compound; symmetry; case; experiment; functional; remark; mean atomic volume [A^3/atom]
Rb2Cu2Cl3Br3; Cm; -; -; CHGNet 0.3.0 (machine-learned potential); -; 28
β-NaS; P63/mmc; -; NaS (R-3m): volume = 26.23 Å³/atom (diffraction); BLYP; -; 24
TaWO5; Amm2; -; -; CHGNet 0.3.0 (machine-learned potential); -; 14
CdHgSSe; R3m; -; -; LDA; -; 26
TiMo3Co8; P-4m2; (001)-plane biaxial strain: -1%; -; PET-OMat-S (machine-learned potential); -; 12
MnZnNi4O8; F-43m; -; -; PBE+U; -; 10
Ba2ZrTiO6; P4/mmm; +1% biaxial strain in the (110) plane; -; r2SCAN; -; 14
Ru2CuNi; Pmmm; +1.5% biaxial strain in the (001) plane; -; PBEsol; -; 12
D022 TaAl3; -; under uniaxial strain of -2% in the [110] direction; unstrained TaAl3 (I4/mmm): volume = 15.75 Å³/atom (293 K, diffraction); EAM (force field); -; 17
VNbCO; R3m; -; -; PBE; -; 11
Ga4Se3S; R3m; -0.8% biaxial strain in the (0001) plane; -; BLYP+D3(BJ); -; 24
InS; C2/m; -; InS (Pnnm): volume = 23.29 Å³/atom (diffraction); SevenNet-0+D3(BJ) (machine-learned potential); -; 23
PdCoGeSi; Pm; -; -; PBEsol; -; 14
ReO3-type AlF3; -; (001)-plane biaxial strain: +2%; unstrained AlF3 (R-3c): volume = 10.90 Å³/atom (diffraction); PBEsol; -; 12
Co2NiCu; R3m; (10-10)-plane biaxial strain: +1.6%; -; MACE-MPA-0 (machine-learned potential); -; 11
Ag3Zn3Ga2; Pmm2; -; -; PBE; -; 17
ZrTiO4; P-4m2; under 2 GPa pressure; -; PBE; -; 11
SnGe3Se4; Pm; -; -; rev-vdW-DF2; -; 25
ScInN2; P4/mmm; -0.5% uniaxial strain along [001]; -; r2SCAN; -; 12
Ni2MnIn; Fm-3m; -0.8% biaxial strain in the (001) plane; unstrained Ni2MnIn (Fm-3m): volume = 14.01 Å³/atom (diffraction); PBE; -; 14
LaYRu4Sb4; C2/m; -; -; MACE-MPA-0 (machine-learned potential); -; 21
Na4BaN2; I41/amd; under 4 GPa pressure; -; PW91; -; 20
LuMg3; Pm-3m; -; -; revPBE; -; 25
AlGaP2; Ima2; -; -; PET-OMAD-S (machine-learned potential); -; 20
Sr2TiMnO6; P4/mmm; -; -; SevenNet-l3i5 (machine-learned potential); not the ground state; 12
Cd4Se3S; P-43m; -; -; PET-OMat-S+D3(BJ) (machine-learned potential); -; 28
IrRu3; Pm-3m; -; -; r2SCAN; -; 14
Mn5S4Se; R3m; -; -; PBE; -; 23
PtTi2; Immm; -; -; PBE; -; 17
BaO2; I41/amd; -; BaO2 (I4/mmm): volume = 16.52 Å³/atom (diffraction); MACE-MPA-0 (machine-learned potential); -; 30
bcc Fe; -; -; volume = 11.78 Å³/atom (298 K, diffraction); r2SCAN; -; 12
La6ZnSnC2; P4/mmm; -; -; PBEsol; -; 27